crystal	space group	case	expt.	theory	mean atomic volume [A^3/atom]
Yb3Au2Te4	F-43m	-	-	r2SCAN+rVV10	27.8
LaTh2	P6/mmm	-	-	PBE	34.6
Ca3Cu2Si2	R-3m	-	-	r2SCAN	24.3
Ag2ZnCl4	Fd-3m	-	-	r2SCAN+rVV10	22.5
GdCrGe3	P6_3/mmc	-	-	r2SCAN	18.6
InZr4N3	P-6m2	without spin polarization	-	r2SCAN	14.8
ordered Sc0.25Ga0.75N	P3m1	-	-	HSE06	11.6
BeCN2	Pmc2_1	-	-	r2SCAN+rVV10	9.9
Rb4GeO4	C2/c	-	Rb4GeO4 (P21/c): volume = 20.65 Å³/atom (diffraction)	r2SCAN	21.1
FeNiP	P-62m	-	-	r2SCAN	11.2
CeNiGe	I4_1md	-	CeNiGe (Pnma): volume = 18.83 Å³/atom (diffraction)	r2SCAN	19.9
LaPdSi2	Cmcm	-	-	PBE	19.8
LiSbTeO6	P312	-	-	optB86b-vdW	12.9
NiScF7	P2_1	-	-	r2SCAN+U	11.5
LaNiSi2	Cmcm	-	-	r2SCAN	18.0
diruthenium phosphide	Pnma	-	volume = 13.09 Å³/atom (diffraction)	r2SCAN	13.1
Ir3B2	I4/mmm	-	-	LDA	11.0
SrAuI	R-3m	-	-	rev-vdW-DF2	35.4
V3AlN	Cmcm	-	-	r2SCAN	11.9
tetragonal potassium hexafluoroantimonate	P4_2/mcm	-	-	r2SCAN	16.6
UTiO5	C2/c	-	-	r2SCAN+rVV10	12.9
CaY2Te4	Fd-3m	-	-	r2SCAN	38.5
Ba2LaPt2	P-3m1	-	-	LDA	34.2
CsCaAs	P63/mmc	-	-	r2SCAN+rVV10	39.4
Be2ThN2	P-3m1	-	-	r2SCAN	10.2
Ba2CuO2Br	R-3m	-	volume = 25.94 Å³/atom (diffraction)	r2SCAN+rVV10	25.7
copper(I) iodide	F-43m	-	CuI (P63mc): volume = 28.51 Å³/atom (diffraction)	r2SCAN+rVV10	26.2
matlockite-type SrBrF	P4/nmm	-	-	r2SCAN+rVV10	21.5
Li3Pd	Fm-3m	-	volume = 14.80 Å³/atom (diffraction)	r2SCAN	14.5
cesium hexachlorobismuthate(III)	P2_1/c	-	Cs3BiCl6 (C2/c): volume = 36.04 Å³/atom (diffraction)	r2SCAN+rVV10	37.9
yttrium(III) selenide	Fddd	-	-	r2SCAN+rVV10	28.6
scandium(III) sulfide	R-3c	-	-	r2SCAN	21.2